Calculated properties

[DD-RSH-CAM] VGaBa2O6 (No. 225), lattice parameters set to Ba2GaNbO6 values: calculated smallest direct gap = 3.596 eV
[hybrid DFT (HSE06)] GdKSSe (No. 160): net moment = 1.75 μB/atom
[r²SCAN-L] IrSr2 (No. 12): density of states within about 0.2 eV of the Fermi level = 0.573 states/eV per atom, energy relative to the Fm-3m structure = -37.36 meV/atom
[evGW0@r²SCAN] Mg4SSe3 (No. 25): calculated smallest direct gap = 4.634 eV
[MGGAC] CoFeSi (No. 156), (11-20) plane strained biaxially by -1%: net moment = 1.00 μB/atom
[hybrid DFT (HSE06)] ZnCd5S2Te4 (No. 8), (001) plane strained biaxially by +3%: volume = 31.8 Å³/atom
[rSCAN] Ta3As2 (No. 83): density of states within about 0.4 eV of the Fermi level = 0.473 states/eV per atom
[DFT (PBEsol)] GaCuBeS3 (No. 9), lattice parameters set to BeCuGaSe3 values: mean electron mass = 0.17 m_e
[hybrid DFT (HSE06)] MnScNS (No. 123): net moment = 1.21 μB/atom
[MACE-MPA-0 (machine-learned potential)] PbCoIrO6 (No. 163): transverse speed of sound in a polycrystal = 2.174 km/s, elastic Debye temperature = 308.6 K
[DFT (PBEsol)] Au2ZnSiS3Se (Cm) (remark: doubtful: it relaxed to a cell whose proportions differ from the given one's by over 8%): longitudinal speed of sound in a polycrystal = 3.049 km/s, transverse speed of sound in a polycrystal = 1.554 km/s, elastic Debye temperature = 188.1 K
[SCAN] chalcopyrite MgSiAs2 (I-42d), +2.25% shear strain between [100] and [001]: median energy of the optical transitions = 4.525 eV, energy relative to the unstrained cell = 1.765 meV/atom, shear stress = 1.080 GPa
[DFT (r2SCAN)] RuCl2F6 (No. 148) (remark: doubtful: the average over energy may be far from the value at the Fermi level itself, and can even change the other way): density of states within about 0.2 eV of the Fermi level = 0.636 states/eV per atom
[r²SCAN+rVV10] MnGe (P6/mmm), spins alternating (0001) planes: net moment = 0.00 μB/atom; vs measured: MnGe (B20, P213): saturation moment per atom 0.95 μB (in a saturating field, 5 K, approximate; field-induced technical saturation above about 13 T, helimagnet, magnetization curves)
[DFT-LDA] Zr2CuSb3 (No. 115), (001) plane strained biaxially by +2%: volume = 21.6 Å³/atom; vs measured: unstrained Zr2CuSb3 (P-4m2): volume 22.51 Å³/atom (diffraction)
[DFT (r2SCAN)] Hf3GeN (No. 63): density of states within about 0.2 eV of the Fermi level = 0.378 states/eV per atom